In experiments on AlGaO3 (alloy, R-3c), the band gap is 6.45 eV (film, XPS energy-loss onset). Within PBEsol, AlGaO3 (C2/c) is found to have a theoretical E_g^dir of 3.119 eV.
Within HSE06, tetragonal HgSeSnTe (P4/mmm) (remark: doubtful: it includes the strain energy of another functional's geometry) is found to have an E_f of -0.21 eV/atom.